Calculated properties

GeSi₅ (space group P-1), germanium-site tin, 1-in-4 replacement / DFT (PBE) / substitution energy: 0.6 eV
Cd₆SbSn (space group P4/mmm), cadmium-site lead (next to 8 Cd and 2 Sb), 8.33% Pb doping / DFT (PBEsol) / density of states within about 0.4 eV of the Fermi level: 0.429 states/eV per atom
ScCdAlO4 (space group R3m), neutral Cd-on-Sc antisite, 28-atom cell, from the pure elements / DFT (PBEsol) / defect formation energy: 8.1 eV
O₄PdW (space group Cmmm) / rev-vdW-DF2 / lattice constant a: 6.551 Å / lattice constant b: 7.768 Å / lattice constant c: 2.985 Å / density: 7.744 g/cm³ / mean distance to the nearest neighbour: 1.950 Å / mean spacing of the layers: 3.884 Å
AlGaIn₂O₆ (space group R3), neutral aluminum antisite on the gallium site, 40-atom cell, μ_i = μ_i(pure element) / PET-OMAD-S (machine-learned potential) / defect formation energy: -2.7 eV
ThCr2Si2-type As₂BaFe₂ / DFT (PBE) (remark: doubtful) / volume: 20 Å³ per atom [measured: volume = 20.43 Å³/atom (293 K, diffraction)]
GeSi₂SnTa₁₂ (space group Fm-3) / PET-OMAD-S (machine-learned potential) / volume: 17 Å³ per atom
PtPdSi2 (space group Pmn21) / PET-OMat-S (machine-learned potential) / shear modulus (Hill average): 64.87 GPa / Young's modulus (Hill average): 171.1 GPa / Poisson's ratio (Hill average): 0.319 / longitudinal speed of sound in a polycrystal: 5.000 km/s / transverse speed of sound in a polycrystal: 2.578 km/s / elastic Debye temperature: 346.9 K
(100) Al₂Cd surface (space group I4/mmm), thickness t = 6.1 Å / DFT (PBE) / surface energy: 0.7 J/m²
Al₃As₃Ga₃PSb₂ (space group P31m) / r2SCAN+D3(BJ) / volume: 24 Å³ per atom
Ga₃InP₃Sb (space group R3m) / GFN1-xTB (tight binding) / shear modulus (Hill average): 28.48 GPa / Young's modulus (Hill average): 75.15 GPa / highest zone-centre vibration of the computed cell: 326.6 cm⁻¹ / energy of mixing from In4SbP3 and Ga4SbP3 in the P-43m structure: -117.9 meV/atom / Poisson's ratio (Hill average): 0.319 / Vickers hardness (empirical estimate): 4.301 GPa
AlAs₃Ga₂MgMn₆ (space group P-6m2) / PET-OMat-S (machine-learned potential) / elastic Debye temperature: 442.5 K